Calculated properties

r2SCAN+rVV10 predicts that bismuthinite (Bi2S3) (NSP calculation) has a volume of 27 Å³ per atom. In the lab, Bi2S3 (Pnma) shows a volume of 25.35 Å³/atom (diffraction).